## HfCrGe [I4/mmm]
DFT (r2SCAN) results
net spin moment: 0.00 μ_B/atom

## rubidium hexafluororuthenate(V) (RbRuF6) [R-3]
DFT (r2SCAN) results
calculated bandgap: 2.28 eV

## L12 Ni3Pt [Pm-3m]
DFT (r2SCAN) results
heat of formation: -0.09 eV atom⁻¹

## MnFePd2Pt [I41/amd]
DFT (r2SCAN) results
heat of formation: -0.35 eV atom⁻¹

## KNaF2 [Fd-3m]
hybrid DFT (HSE06) results
calculated smallest valence-to-conduction band separation at the same k-point: 8.32 eV

## potassium hypochromate (K3CrO4) [C2]
r²SCAN+U results
net spin moment: 0.12 μ_B/atom

## WMoCl6 [P2/c]
r²SCAN+U+rVV10 results
crystallographic density D_x: 4.22 g/cm^3
energy relative to competing phases: 0 meV atom⁻¹

## CaZnSi2P4 [Pc]
hybrid DFT (HSE06) results
calculated bandgap: 1.98 eV

## TlAuI2 [R-3m]
hybrid DFT (HSE06) results
heat of formation: -0.43 eV atom⁻¹

## BaCd(SO4)2 [P-3]
hybrid DFT (HSE06) results
atomic volume: 15.0 Å³/atom

## beryllium carbonate (BeCO3) [Pna21]
PBE0 results
net spin moment: 0.00 μ_B/atom

## stannous oxide (SnO) [P-43m]
DFT (PBE) results
heat of formation: -1.06 eV atom⁻¹
expt.: SnO (P4/nmm): formation enthalpy = -67.7 kcal/mol (291 K)

## Na3AlP2 [Ibam]
DFT (r2SCAN) results
atomic volume: 22.2 Å³/atom
expt.: volume = 22.63 Å³/atom (diffraction)

## NiAs2O6 [P-31m]
r²SCAN+rVV10 results
atomic volume: 9.6 Å³/atom

## Zn2CoSe3·8H2O [P21]
r²SCAN+rVV10 results
remark: the magnetic order is undecided
largest atomic magnetic moment: 2.34 μ_B
magnetization: 0.00 T
min(E_non-FM) − E_FM: -89 meV per magnetic atom

## La2Bi2Th3O12 [I4/mmm], non-spin-polarized
r²SCAN+rVV10 results
heat of formation: -3.34 eV atom⁻¹

## antiperovskite Cr3PtN
DFT (PBEsol) results
heat of formation: -0.44 eV atom⁻¹

## Li2AgAl [F-43m]
DFT (r2SCAN) results
net spin moment: 0.00 μ_B/atom

## Rb2Ba3O3F2 [I4/mmm]
DFT (r2SCAN) results
bulk modulus K: 51 GPa

## CoCrMoO6 [P-421m]
DFT (r2SCAN) results
crystallographic density D_x: 5.69 g/cm^3
crystal binding energy relative to isolated atoms: 5.37 eV atom⁻¹

## SrIn2O4 [Pnma]
DFT (r2SCAN) results
atomic volume: 13.3 Å³/atom
expt.: volume = 13.10 Å³/atom (diffraction)

## LaNiRuSi2 [I-4m2]
DFT (r2SCAN) results
crystallographic density D_x: 6.91 g/cm^3
energy relative to competing phases: 36 meV atom⁻¹
crystal binding energy relative to isolated atoms: 5.67 eV atom⁻¹
DOS at the Fermi level: 0.45 per eV per atom

## LiV3S6 [P-1], u: 5.1, double counting: fixed, kelvin: 600
PBEsol+DMFT at 600 K with U = 5.1 eV and a fixed double counting results
relative DMFT spectral weight of the magnetic ions at the poorer gap edge (taken as 0 for no gap or a gap set by a wide band): 0.0 %

## Pd2Cu [I4/mmm]
DFT (r2SCAN) results
average energy of the filled Cu d states: -2.06 eV